Computed values

crystal	space group	case	theory	remark	result	measured
Au₃Zn	P4/mmm	-	PBEsol	-	softest optical mode frequency at q = 0 (negative if unstable) 59.27 cm-1; basal-plane ρe-ph at 300 K 5.440 μΩ cm; phonon-limited resistivity along the c axis at 300 K 6.107 μΩ cm; electron-phonon coupling parameter 0.335; electronic mean free path at T = 300 K 16.32 nm	-
Cu₂In₃	P-3m1	-	LDA	-	average volume per atom 18.4 Å³ per atom	-
zinc-blende CdTe	F-43m	+1% biaxial strain in the (110) plane	HSE06	-	computed minimum direct band gap 1.416 eV	unstrained CdTe (F-43m): band gap = 1.44 eV
LiCu₂Si	Fm-3m	-	PBEsol	without LO-TO splitting	highest phonon wavenumber at q = 0 (without LO–TO splitting) 448 cm-1	-